First-principles data

crystal & symmetry & case & theory & remark & result & measured \\
\hline
cubic SrHfO3 & Pm-3m & started as Pm-3m & DFT-LDA & - & calculated smallest direct gap 3.945 eV & SrHfO3 (Pnma): band gap = 6.1 eV (film, spectroscopic ellipsometry) \\
WCr$_{10}$ & C2/m, No. 12 & - & DFT (PBEsol) & without LO-TO splitting & highest zone-center phonon 355 cm⁻¹ & - \\